Formula, Space group, Case, Method, Remark, Result, experimental value
NaFeO2, C2/m, -2% biaxial strain in the (001) plane, PBEsol, doubtful, lattice constant b 2.891 Å; mean distance to the nearest neighbour 2.067 Å; shortest distance from O to its first shell of neighbours 1.979 Å; longest distance from O to its first shell of neighbours 2.081 Å, -
PtPdSe4, "P21/c, #14", -, rev-vdW-DF2, doubtful, lattice constant b 7.784 Å, -
CuBiH4, "Cmmm, #65", at 4 GPa, PBE+D3(BJ), doubtful, lattice constant b 6.490 Å, -
NaHg3O2, "Pmma, #51", -, PBE+D3(BJ), doubtful, lattice constant b 7.424 Å; lattice constant c 4.760 Å, -
GeS, -, atomically thin sheet, PBEsol, doubtful, lattice constant b 3.991 Å, -
Fe2Ni2O, "Cmmm, #65", -, PBEsol, doubtful, lattice constant b 6.593 Å, -
GeZnO2, Pmc21, -, PBEsol, doubtful, lattice constant b 7.498 Å, -
NaLiC2, "Imm2, #44", +3% biaxial strain in the (010) plane, PBE, -, lattice constant b 5.033 Å; lattice constant c 6.153 Å; density 1.390 g/cm³; mean distance to the nearest neighbour 1.821 Å; strain normal to the (010) plane -1.252 %, -
TaNbO5, "Pmc21, #26", +1.2% biaxial strain in the (010) plane, PBEsol, doubtful, lattice constant b 5.693 Å, -
KCrAs2O7, "C2, #5", -4.5% biaxial strain in the (001) plane, PBEsol, -, lattice constant b 8.003 Å, -
NbPtSe2Te2, "P2/m, #10", -, PBE, -, lattice constant b 3.705 Å; lattice constant c 6.586 Å; density 7.251 g/cm³; mean distance to the nearest neighbour 2.624 Å; β of the conventional cell 92.09 °, -
VNb2TaO8, "P2/m, #10", +2% uniaxial strain along [100], PBE, doubtful, lattice constant b 2.948 Å; shortest distance from V to its first shell of neighbours 1.983 Å; longest distance from V to its first shell of neighbours 2.011 Å, -
BSb, Fmm2, -, rev-vdW-DF2, doubtful, lattice constant b 7.689 Å, -
GeTe, -, atomically thin sheet, LDA, doubtful, lattice constant b 10.20 Å, -
KAuS, Cmcm, -2.4% uniaxial strain along [001], PBEsol, doubtful, lattice constant b 7.928 Å; longest distance from K to its first shell of neighbours 3.801 Å, "KAuS (Cmcm): a = 6.304, b = 7.85, c = 6.52 Å (diffraction, on the paper's own axes)"
NaAuH2O2, "Pm, #6", -, PBEsol, -, lattice constant b 3.599 Å; lattice constant c 5.858 Å; density 6.484 g/cm³; mean distance to the nearest neighbour 1.447 Å; β of the conventional cell 102.1 °; shortest distance from O to its first shell of neighbours 0.988 Å, -
Hf3N2O3, "Cmcm, #63", -, PBEsol, doubtful, lattice constant b 10.44 Å; lattice constant c 10.45 Å, -
AgCuS, "Cmcm, #63", at 5 GPa, PBEsol, doubtful, lattice constant b 6.456 Å, "AgCuS (Cmcm): a = 4.06, b = 6.66, c = 7.99 Å (diffraction, on the paper's own axes)"
RbOH, "Cmcm, #63", -, PBE, doubtful, lattice constant b 12.46 Å; longest distance from Rb to its first shell of neighbours 3.256 Å, -
beta-Mn2V2O7, "C2/m, #12", -, r2SCAN, -, lattice constant b 8.720 Å; lattice constant c 5.009 Å; density 3.937 g/cm³; mean distance to the nearest neighbour 1.795 Å; β of the conventional cell 101.9 °; shortest distance from Mn to its first shell of neighbours 2.057 Å, "a = 6.713, b = 8.725, c = 4.969 Å (beta, monoclinic, diffraction, on the paper's own axes), density 3.79 g/cm³ (thortveitite type, pycnometry)"
ε-Bi2O3, "Pccn, #56", -, PBEsol, -, lattice constant b 12.62 Å; lattice constant c 5.583 Å; density 8.826 g/cm³; mean distance to the nearest neighbour 2.122 Å, "a = 4.955, b = 12.73, c = 5.585 Å (293 K, diffraction, on the paper's own axes); Bi2O3 (α (bismite), P21/c): density 9.371 g/cm³ (298 K, X-ray density)"
MoReS2Se2, Cm, -2.4% uniaxial strain along [010], PBE+D3(BJ), -, lattice constant b 3.095 Å, -
Ta5TiC6, "Cmmm, #65", +1.5% uniaxial strain along [100], PBEsol, "doubtful: the k-mesh, or the interpolation on it, may be too coarse", lattice constant b 13.21 Å; shortest distance from Ta to its first shell of neighbours 2.177 Å; longest distance from Ta to its first shell of neighbours 2.244 Å, -
MoS3, -, atomically thin sheet, PBE, doubtful, lattice constant b 6.864 Å, -